Computed values

formula & space group & system & method & remark & result & measured \\
\hline
monoclinic Ge$_{11}$Si & C2 & neutral Si vacancy defect, 48-site supercell & DFT-HSE06 & - & calculated electronic gap between occupied and empty levels 0.000 eV & - \\
Y4ScSb5 & - & (100) film, about 14 Å thick ({310} on the underlying cubic axes), with Lu for the outermost Y & DFT-r2SCAN & - & electron work function 4.27 eV & - \\
tetragonal AgBGeO$_4$(100) surface & I$\bar{4}$ & film thickness 12.1 Å & LAK & - & conduction band minimum below the vacuum level 3.42 eV & - \\
wurtzite GaP & P63mc & Ta substituting for Ga, 1 in 18 & DFT-HSE06 & - & calculated largest eigenvalue gap in the neighborhood of the Fermi level 1.069 eV; calculated electronic gap between occupied and empty levels 1.069 eV; total spin moment m$_s$ of the cell 2 Bohr magnetons; maximum atom-resolved spin moment 1.146 Bohr magnetons & GaP (wurtzite, P63mc): band gap = 2.13 eV (nanostructure, 4 K) \\
monoclinic PtPdSi$_2$ & P2$_1$/m & - & DFT-PBEsol & - & DOS within ~0.4 eV of E$_F$ 0.266 states/eV per atom & - \\
monoclinic MgZn$_3$S$_2$Te$_2$ & Pm & neutral Zn vacancy defect (site 2 of 3), 32-atom cell, μ$_i$ = μ$_i$(pure element) & DFT-HSE06 & doubtful: it includes the strain energy of another functional's geometry & formation energy E$_f$ 3.43 eV & - \\
tetragonal RuGeSi(001) surface & P4/nmm & film thickness 5.4 Å & r²SCAN+SOC & - & electron work function 4.95 eV & - \\
monoclinic TiTa$_2$W$_4$ & C2/m & - & optPBE-vdW & doubtful: it includes the strain energy of another functional's geometry & enthalpy of formation -0.05 eV per atom & - \\